* Cs2OsBr6 in Fm-3m: r2SCAN calculated VBM–CBM gap 0.00 eV
* α-lithium oxide, biaxial ε∥ = +2.4%, (001) plane: PBE lowest optical phonon frequency at Γ (imaginary shown as negative) 396.4 1/cm, relative permittivity εr (electronic contribution, averaged over directions) 2.939, long-wavelength refractive index n∞ averaged over polarisation directions 1.714, Δn (ne − no) 0.006; vs lab value: unstrained Li2O (Fm-3m): electronic permittivity = 2.68 (infrared reflectivity), refractive index = 1.644 (at 589 nm, handbook value)
* SiBr4 in P21/c, +1% biaxial strain in the (100) plane: rev-vdW-DF2 hole eff. mass (directional harmonic avg.) 2.304 m_e, strain energy per atom -0.006 meV per atom, avg. in-plane stress (+ = tension) 0.161 GPa
* 2H-gallium antimonide: PET-OMat-S+D3(BJ) (machine-learned potential) lowest optical phonon frequency at Γ (imaginary shown as negative) 35.45 1/cm
* RuCoGeSi in Pmn21: LDA ΔHf -0.43 eV per atom
* ordered PtGe0.5Si0.5 in P21/m, constrained to the Ni2GeSi lattice: PBE avg. NN distance rNN 2.366 Å, mean distance d_avg of the 10 nearest atoms from the Pt site 2.547 Å
* silver tetrachloroaluminate in P-42c: PBE+D3 (remark: doubtful: it includes the strain energy of another functional's geometry) ΔHf -1.27 eV per atom
* CdAuPdPt in P2/m, biaxial ε∥ = +3%, (001) plane: SCAN density of states within about 0.2 eV of the Fermi energy 0.500 states/eV per atom, ⟨vF⟩ 5.867 10⁵ m/s